First-principles data

- OsO4 [I-42m], at 2 GPa: r²SCAN+D3(BJ) calculated band gap 3.19 eV
- Y2Mn3OsSi4 [P-4m2, No. 115]: PBEsol+SOC calculated band gap 0.00 eV
- Hf2CrZn [P4/mmm]: HSE06 calculated band gap 0.00 eV
- Ga5Al3AsSb7 [Pmm2, No. 25]: LAK calculated band gap 0.77 eV
- Rb2InBiI6 [Fm-3m, No. 225]: HSE06 calculated band gap 0.85 eV
- ScIn3AlN5 [Imm2, No. 44]: HSE06 calculated band gap 1.54 eV
- TaNb3S8 [Imm2, No. 44]: GFN1-xTB (tight binding) calculated band gap 0.00 eV
- C40 TiSi2 [P6222], +0.5% uniaxial strain along [1-100]: PBEsol calculated band gap 0.00 eV [experiment: unstrained TiSi2 (Fddd): band gap 0 eV (a metal, no gap)]
- ZnRhF6 [R-3, No. 148]: HSE06 calculated band gap 2.17 eV
- Ag2ZnGeSe2Te2 [C2, No. 5]: HSE06 calculated band gap 0.59 eV
- PtLi7 [Fm-3m, No. 225], +3% biaxial strain parallel to (001), zero out-of-plane strain: PBEsol calculated band gap 0.00 eV
- Y2Ru3Ag [R-3m, No. 166]: BEEF-vdW calculated band gap 0.00 eV
- HfAu2 [I4/mmm, No. 139], under 9 GPa pressure: r2SCAN calculated band gap 0.00 eV
- Cd2Zn3Ga3 [R32, No. 155], (0001) biaxial strain, ε = +2%: HSE06 calculated band gap 0.00 eV
- C16H8Br8GaS4Se8 [C2/c, No. 15], uniaxial [001] strain of +1%: rVV10 calculated band gap 0.00 eV
- Pt5GaAs [P4/mmm, No. 123], strained +3% in shear between [100] and [001]: r2SCAN calculated band gap 0.00 eV
- Y2TaNbPb2 [P-4m2, No. 115]: r2SCAN calculated band gap 0.00 eV
- C8H32N4O16P4 [I-4, No. 82], under 1 GPa pressure: DD-r²SCANH calculated band gap 10.14 eV
- 1T-palladium diselenide, uniaxial [1-100] strain of +1%: PBEsol calculated band gap 0.00 eV [experiment: unstrained PdSe2 (distorted pyrite-type orthorhombic, Pbca): band gap 0.4 eV]
- Ti4TaC5 [I4/m, No. 87]: TM calculated band gap 0.00 eV
- PbCd3SeTe3 [Pmm2, No. 25]: r²SCAN+D3(BJ) calculated band gap 1.34 eV
- AuSnAs [C2, No. 5]: HSE06 calculated band gap 0.24 eV
- TcPt3O6 [Cmmm], +1.5% biaxial strain in the (010) plane: vdW-DF3-opt1 calculated band gap 0.00 eV
- Ba2Li2STeF2 [P4mm, No. 99]: LDA calculated band gap 2.55 eV
- MnWN2 [P6_3/mmc, No. 194]: LDA calculated band gap 0.00 eV
- Ag2CuIn2 [I4/mmm, No. 139]: HISS calculated band gap 0.00 eV
- CsSnBiBr6 [P312, No. 149]: r2SCAN calculated band gap 2.84 eV
- VAl4 [I4/m, No. 87]: HSE06 calculated band gap 0.00 eV
- ZnPbHg6Te8 [Pm, No. 6]: PBEsol calculated band gap 0.00 eV
- NaSnBi [P6_3mc, No. 186], keeping the NaSnSb lattice: r2SCAN calculated band gap 0.00 eV
- LaFe3O4 [Pm-3n, No. 223]: HSE06 calculated band gap 0.00 eV
- Co8Pd3 [C2/m]: r2SCAN calculated band gap 0.00 eV